Calculated properties

Formula	Space group	System	Method	Remark	Result	measured
MgHgSe2	R3m	+0.8% biaxial strain in the (0001) plane	DFT-PBE	-	computed smallest valence-to-conduction band gap at the same k-point 0.167 eV	-
AlCd₂	I4/mmm, tetragonal	same cell size and shape as AlAu₂	DFT-PBEsol	doubtful	mean Fermi velocity ⟨vF⟩ 12.53 10⁵ m/s	-
B₃PAs₂	Imm2, orthorhombic	(100) biaxial strain, ε = +2.4%	DFT-PBEsol	-	strain energy per atom 16.96 meV per atom; average in-plane stress (tensile positive) 8.491 GPa	-
copper	Fm3̄m, cubic	-	revPBE	-	cell volume per atom 12.3 Å³ per atom	volume = 11.49 Å³/atom (180 K, diffraction)
ordered MoS₀.₇₅Se₀.₇₅Te₀.₅	Pm, monoclinic	(001) biaxial strain, ε = -3%	HSE06@PBE	-	computed smallest valence-to-conduction band gap at the same k-point 1.280 eV	-
Li₂Cu₂NCl	Immm, orthorhombic	(010) biaxial strain, ε = +1%	DFT-PBEsol	-	strain energy per atom 0.602 meV per atom; average in-plane stress (tensile positive) 0.596 GPa	-
La₂NiLiSb₄	P4̄m2, tetragonal	(100) biaxial strain, ε = -1%	DFT-PBE	-	near-Fermi-level density of states (DOS, window half-width ≈ 0.2 eV) 0.410 states/eV per atom; strain energy per atom 1.809 meV per atom; average in-plane stress (tensile positive) -1.166 GPa	-
ordered In₀.₂₅Al₀.₇₅P₀.₂₅As₀.₇₅	Cm, monoclinic	-	MACE-MPA-0 (machine-learned potential)	-	enthalpy of formation -0.44 eV/atom	-
WTi₃Si₂V₂	Pm, monoclinic	-	MACE-MPA-0 (machine-learned potential)	doubtful	cell volume per atom 14.7 Å³ per atom	-
Ni₃Sn₄	C2/m, monoclinic	ε_[010] = +1%, uniaxial	DFT-PBE	-	near-Fermi-level density of states (DOS, window half-width ≈ 0.2 eV) 0.449 states/eV per atom; strain energy per atom 0.540 meV per atom; uniaxial tensile stress (negative in compression) 0.963 GPa	-
ordered Si₀.₂₅Ge₀.₇₅O₂	Immm, orthorhombic	(001) biaxial strain, ε = +1.5%	DFT-PBE	-	computed energy band gap 1.90 eV	-
GdGa₃O₆	Cm, monoclinic	same cell size and shape as InGa₃O₆	DFT-PBE	-	net spin moment 0.70 Bohr magnetons per atom	-
KLaSn2O6	P4/mmm	-	MACE-MPA-0 (machine-learned potential)	-	polycrystalline shear modulus in the Voigt-Reuss-Hill approximation 81.99 GPa; VRH Young's modulus 207.5 GPa; Poisson's ratio (Voigt–Reuss–Hill average) 0.266; polycrystalline longitudinal sound velocity 6.464 km s⁻¹; transverse wave speed cT in a polycrystalline solid 3.652 km s⁻¹; θD from the mean sound velocity 504.0 K	-
LiGaMo2O8	P-1	-3.6% biaxial strain in the (010) plane, other dimensions held	DFT-HSE06	-	computed energy band gap 4.62 eV	-
K2NaAsCl6	Fm-3m	at 1 GPa	PBE+rVV10L	-	hole effective mass (harmonic mean over directions) 2.178 m0	-
beta-tellurium trioxide	-	under an applied pressure of 15 GPa	PET-MAD-S 1.6 (machine-learned potential)	without LO-TO splitting	highest optical phonon frequency at Γ 893 1/cm	-
In5GaAlN7	R3m	+2.4% biaxial strain in the (0001) plane	GFN1-xTB (tight binding)	-	cell volume per atom 16.4 Å³ per atom	-
SnGeSi6	R3m	-	revPBE	-	cell volume per atom 22.9 Å³ per atom	-
Se3Cl2	P21/c	-1.2% uniaxial strain along [100]	PBE+D3(BJ)	-	strain energy per atom 0.299 meV per atom; uniaxial tensile stress (negative in compression) -0.278 GPa	-
zirconium disulfide	-	two-dimensional crystal, +1.2% in-plane uniaxial strain perpendicular to the shortest lattice vector	DFT-PBEsol	without LO-TO splitting	highest optical phonon frequency at Γ 339 1/cm	-
TiGeO4	Pmmm	+1% uniaxial strain along [100]	DFT-PBE	-	lattice parameter a 2.958 Å; cell parameter along the b axis 6.458 Å; cell length c 6.464 Å; crystal density 4.963 g/cm3; mean nearest-neighbour (NN) spacing 1.937 Å; minimum first-shell distance around Ge 1.922 Å	-
Sb₂SSeTe	R3m, rhombohedral	(0001) biaxial strain, ε = -0.75%	DFT (LDA)	doubtful	hole effective mass (harmonic mean over directions) 0.188 m0	-
KScZr2O6	Amm2	-	DFT (LDA)	doubtful: it includes the strain energy of another functional's geometry	enthalpy of formation -3.41 eV/atom	-
Sn₅Si₇	P3m1, trigonal	same cell size and shape as Ge₅Si₇	TPSS	-	computed energy band gap 0.00 eV	-